[DFT (PBEsol)] Ba4Zr3O10 in I4/mmm, at 8 GPa: cell volume per atom = 15 Å³ per atom
[HSE06+D3] CH7N7O4 in Pc: cell volume per atom = 9 Å³ per atom; vs observed: volume 9.59 Å³/atom (293 K, diffraction)